DFT results

NbW3S3Se4Te in Cm, no. 8 by rev-vdW-DF2 => density of states within about 0.4 eV of the Fermi level 0.370 states/eV per atom, energy of mixing from W4S3Se4Te and Nb4S3Se4Te in the Cm structure 0.332 meV/atom
Sn4SSe7 in Pm, sheet, 2 layers by PET-OMAD-S+D3(BJ) (machine-learned potential) => cleavage energy 0.61 J/m2
SrSiO3 in Pm-3m, neutral Si vacancy, 40-atom cell, from the pure elements by MACE-MPA-0 (machine-learned potential) => formation energy 10.45 eV
WO3 in P4/nmm by HSE => calculated widest gap near the Fermi level 1.693 eV, calculated gap between filled and empty levels 1.693 eV [experimental value: WO3 (phase not stated): band gap = 2.7 eV (indirect, approximate)]
tetragonal CuMnAs in P4/nmm, neutral As vacancy, 24-atom cell, from the pure elements by GGA-PBE => formation energy 1.90 eV
Ga3AsP2 in Cc by PET-MAD-S 1.6 (machine-learned potential) => volume 21.0 Å³/atom
Ga2BAsSb2 (1 0 0) surface in Imm2, no. 44, 7.9 Å film by DFT-LDA => electron affinity 4.48 eV
Ru2GeSi (1 0 0) surface in Pmn2_1, no. 31, 8.9 Å film by GGA-PBEsol => mean distance to the nearest neighbour 2.397 Å, distance between the film's outermost nuclei 7.494 Å, shortest distance between two atoms 2.315 Å
AlGa2B3N6 in Cm, no. 8 by GGA-PBEsol => density 4.644 g/cm³, mean distance to the nearest neighbour 1.645 Å, lattice constant a 4.966 Å, lattice constant b 8.600 Å, lattice constant c 5.017 Å, β of the conventional cell 109.3 °
PbSnSeTe in R3m by GGA-PBEsol => lattice constant a 4.381 Å, lattice constant c 21.45 Å, density 7.443 g/cm³, mean distance to the nearest neighbour 3.046 Å, shortest distance between two atoms 2.983 Å
Al3InGa2As6 in P1 by LAK => calculated band gap 2.02 eV
SiC in C2/m, (100) surface, 19.9 Å film by HSE => electron affinity 3.19 eV [experimental value: SiC (4H, P63mc): electron affinity = 3.55 eV]
Ca2SnGe (calcium tin germanide), slab model of the (010) surface, about 9 Å thick (on the ordered crystal's own axes) by HSE (remark: doubtful: this k-mesh is coarse for a metal) => work function 3.48 eV
TaMoGe2Si2 in Amm2 by GGA-PBEsol => density of states within about 0.4 eV of the Fermi level 0.306 states/eV per atom
intermetallic Pt2Ni3 in C2/m, no. 12 by GGA-PBE => magnetic moment 0.57 μB/atom
GaAl2PAs2 in P3m1, no. 156, Al_Ga⁰ center, 24-atom cell, from the pure elements by PET-OMat-S (machine-learned potential) => formation energy -0.30 eV
Fe2P-type Pt2Ge (10-10) surface in P-62m, no. 189, 11.9 Å film by r²SCAN => work function 5.12 eV
intermetallic SrZrPd4Ga4 in Cmm2, no. 35 by GGA-PBE => lattice constant a 5.892 Å, lattice constant b 5.897 Å, lattice constant c 10.87 Å
magnesium monoxide (MgO), (0 0 1) facet, 17.0 Å film by HSEsol => electron affinity 1.42 eV [experimental value: MgO (rocksalt, Fm-3m): electron affinity = 0.85 eV (300 K)]
disilver carbonate (Ag2CO3) in P2_1/m, no. 11, (0 0 1) facet, 9.8 Å film by GGA-PBEsol => calculated band gap 1.15 eV [experimental value: bulk Ag2CO3 (monoclinic, P21/m): band gap = 2.5 eV]
Na2AlGaSi4O12 in C2 by GGA-PBE (remark: doubtful) => hole mass (harmonic mean over directions) 4.883 m_e
wurtzite CdTe in P63mc, (10-10) surface, 11.9 Å film by GGA-PBEsol => electron affinity 4.05 eV [experimental value: CdTe (F-43m): electron affinity = 4.28 eV]
NbFeSb in F-43m, (110) surface, 10.4 Å film by GGA-PBEsol => surface energy 2.23 J/m2
titanium orthosilicate (TiSiO4) in P2, no. 3, V_Ti⁰ center (site 2 of 3), 36-atom cell by GGA-PBEsol => net spin moment of the cell 2 μB, largest spin moment on one atom 0.396 μB